First-principles data

- MgMnCo2 in #166, with the lattice vectors of MgMnRh2: DFT-HSE06 net magnetization 0.85 μB per atom
- ZrCr4Co in P4/mmm: DFT-r2SCAN (remark: doubtful) net magnetization 0.20 μB per atom
- Mn2Ir3Zn in #123: OFR2 (remark: not the ground state; doubtful: it relaxed to a cell whose proportions differ from the given one's by over 8%) net magnetization 0.94 μB per atom
- UPt2Si2 in P4/nmm: PBEsol+SOC net magnetization 0.32 μB per atom
- Mn2CoZn in #216: DFT-r2SCAN (remark: not the ground state) net magnetization 2.08 μB per atom
- Mn2PtPdNi2 in #123, at 4 gigapascals: DFT-r2SCAN net magnetization 1.66 μB per atom
- Fe2Cr3O12 in P21/c: HISS (remark: not the ground state) net magnetization 0.59 μB per atom
- TiFe6Ge4Si2 in #191, -1.5% [1-100] uniaxial strain: HSEsol net magnetization 0.00 μB per atom
- MoFe3B4 in #6: DFT-PBEsol net magnetization 0.56 μB per atom
- C15 ZrFe2 in Fd-3m, on the lattice of NpFe2: r2SCAN+SOC net magnetization 1.08 μB per atom [experimental value: unstrained ZrFe2 (Fd-3m): saturation moment per atom 1.153 μB (single crystal, 4.2 K, saturation magnetization)]
- Fe3Pt4In in #47, with the lattice vectors of Fe3Pt4Al: DFT-HSE06 net magnetization 1.34 μB per atom
- manganese(II) molybdate in #125, with the lattice vectors of CaMoO4: DFT-PBEsol net magnetization 0.83 μB per atom
- manganese aluminum in #123: DFT (LDA) net magnetization 1.03 μB per atom
- BaLuCuFeO5 in #99, +0.75% [110] uniaxial strain: DFT-r2SCAN (remark: not the ground state) net magnetization 0.54 μB per atom
- CsMnRuO6 in P-31m: DFT-PBEsol (remark: doubtful) net magnetization 0.20 μB per atom
- B2 NiMn in Pm-3m, +2% uniaxial strain along [001]: WC net magnetization 2.14 μB per atom
- SnReS4 in #12, at 2 gigapascals: rVV10 net magnetization 0.00 μB per atom
- ReFe2Si3 in #65: DFT-PBEsol net magnetization 0.55 μB per atom
- Fe7Ni in Cmmm: vdW-DF-C09 net magnetization 1.98 μB per atom
- Fe2AgIn3 in P4/mmm: PBEsol+SOC net magnetization 0.68 μB per atom
- VAu3 in #221, with the lattice vectors of VRh3: TPSS net magnetization 0.87 μB per atom
- Rb2IrCl2Br4 in I4/mmm: DFT-r2SCAN net magnetization 0.11 μB per atom
- NbCo5 in Cmmm, spins ferromagnetic: AM05 net magnetization 0.73 μB per atom
- Ta4Co3Ir3Al6 in #42, ordered Fmm2 structure with 75% unlike-atom pairs: optB88-vdW net magnetization 0.09 μB per atom
- Ni3Ag in #25: DFT-r2SCAN net magnetization 0.50 μB per atom
- NpB2Ge in #166: DFT-PBEsol net magnetization 0.90 μB per atom
- NaCrHfTe4 in Cm, spins alternating (001) planes: DFT-HSE06 net magnetization 0.00 μB per atom
- Pd2Ni in #139, ferromagnetic order: DFT-PBEsol net magnetization 0.48 μB per atom
- Pb4Fe3O8Cl in #123, at 3 gigapascals: WC net magnetization 0.79 μB per atom
- CrHfF6 in #139, ferromagnetic order: DFT (LDA) net magnetization 0.50 μB per atom
- MnAu5 in #65: BEEF-vdW net magnetization 0.72 μB per atom
- ScRhNiSn in #119, with the lattice vectors of ScRhPtSn: DFT-r2SCAN net magnetization 0.00 μB per atom